Computed values

| Formula | Space group | Case | lab value | Functional | Result |
|---|---|---|---|---|---|
| PbTiAlSnO6 | Pm | - | - | SevenNet-l3i5 (machine-learned potential) | highest zone-centre vibration of the computed cell 801.8 cm⁻¹ |
| Cu2CoCrO4 | C2/m | +2.4% biaxial strain in the (001) plane, other dimensions held | - | PET-OMat-S (machine-learned potential) | highest zone-centre vibration of the computed cell 692.2 cm⁻¹; energy relative to the unstrained cell 10.24 meV/atom; mean in-plane stress, positive in tension 5.800 GPa |
| PtSnSe4 | C2/m | - | - | r2SCAN+D3(BJ) | highest zone-centre vibration of the computed cell 235.5 cm⁻¹ |
| YInS3 | Cm | - | - | r2SCAN+D3(BJ) | highest zone-centre vibration of the computed cell 378.6 cm⁻¹ |
| Gd3TiO | P-4m2 | on the lattice of Gd3ZrO | - | MACE-MPA-0 (machine-learned potential) | highest zone-centre vibration of the computed cell 361.9 cm⁻¹ |
| AsP7 | P1 | - | - | r2SCAN+D3(BJ) | highest zone-centre vibration of the computed cell 467.9 cm⁻¹; energy of mixing from P and As in the Cmce structure 14.19 meV/atom |
| ZnHg2Te3 | I212121 | - | - | PET-OMat-S (machine-learned potential) | highest zone-centre vibration of the computed cell 158.4 cm⁻¹ |
| Hg3ZnSTe3 | Amm2 | - | - | PBEsol | highest zone-centre vibration of the computed cell 222.8 cm⁻¹ |
| AuAlS2 | I-42d | - | - | PET-MAD-S 1.6+D3(BJ) (machine-learned potential) | highest zone-centre vibration of the computed cell 449.0 cm⁻¹ |
| MgCdB4 | Pmmm | - | - | MACE-MPA-0 (machine-learned potential) | highest zone-centre vibration of the computed cell 694.2 cm⁻¹ |
| body-centered cubic vanadium metal | - | - | Poisson's ratio = 0.365 (isotropic), longitudinal speed of sound = 6.017 km/s (polycrystal, ultrasonic), transverse speed of sound = 2.78 km/s (polycrystal, 295 K, ultrasonic interferometry), Debye temperature = 399 K (compiled low-temperature limit) | r2SCAN | highest zone-centre vibration of the computed cell 267.5 cm⁻¹; Poisson's ratio (Hill average) 0.427; longitudinal speed of sound in a polycrystal 6.073 km/s; transverse speed of sound in a polycrystal 2.172 km/s; elastic Debye temperature 310.1 K |
| Ba3CaH4N4 | I4mm | - | - | PBEsol | highest zone-centre vibration of the computed cell 3255 cm⁻¹ |
| ScGaWO6 | P-31c | - | - | PBEsol | highest zone-centre vibration of the computed cell 802.4 cm⁻¹ |
| Fe2PdAl3 | P-3m1 | - | - | EAM (force field) | highest zone-centre vibration of the computed cell 279.4 cm⁻¹; energy of mixing from FeAl and PdAl in the Pm-3m structure -1.176 meV/atom |
| manganous oxide | R3m | on the lattice of CoO | unstrained MnO (phase not stated): ordered moment = 4.58 μB (for Mn, type-II antiferromagnetic phase) | HSE06 | highest zone-centre vibration of the computed cell 590.1 cm⁻¹; largest spin moment on one atom 4.062 μB |
| AuAg4In | Pm | - | - | PET-OMat-S (machine-learned potential) | highest zone-centre vibration of the computed cell 163.4 cm⁻¹ |